Calculated properties

At the DFT-PBEsol level, Pb3CdSe4 (P4/mmm) shows a DOS near E_F (about ±0.2 eV) of 0.031 states/eV per atom.
According to DFT-r2SCAN, Ca4Ni4Al (C2/m) (remark: doubtful) has a DOS near E_F (about ±0.2 eV) of 0.489 states/eV per atom.
At the WC level, NbAu2 (P6/mmm) shows a DOS near E_F (about ±0.2 eV) of 0.333 states/eV per atom and an average band velocity magnitude at E_F of 5.770 10⁵ m/s.
At the DFT (LDA) level, Fe2B (I4/mcm) (at 1.5 GPa) shows a DOS near E_F (about ±0.2 eV) of 0.884 states/eV per atom, a spin polarization near the Fermi level of -5.34 % and a highest spin moment of any atom of 1.555 μB. Experimentally, Fe2B (tetragonal CuAl2-type, I4/mcm) at ambient pressure has an ordered moment of 1.9 μB (for Fe).